Simulation summary

With r2SCAN+U+rVV10, we obtain for MnRhO₂(SeO₃) (P2₁/c) a cell volume per atom of 11.4 A^3/atom. With r2SCAN meta-GGA, we obtain for ErZn₂ (P6/mmm) a cell volume per atom of 19.2 A^3/atom. With r2SCAN+rVV10, we obtain for V₂MoO₈ (C2/m) a cell volume per atom of 12.4 A^3/atom. In experiments on V2MoO8 (Cmm2), the volume is 13.18 Å³/atom (diffraction). With r2SCAN+rVV10, we obtain for NbMn₂C₂ (P3̄) a cell volume per atom of 10.9 A^3/atom.